Benchmark for RbCuHfSe3 (Cmcm)

### Band gap
| source | value | notes |
|---|---|---|
| DFT-PBE | 0.38 eV | calculated |
| DFT-HSE06 | 1.16 eV | calculated |
| DFT-r2SCAN | 0.63 eV | calculated |
| measured | 1.2 eV | powder, diffuse reflectance |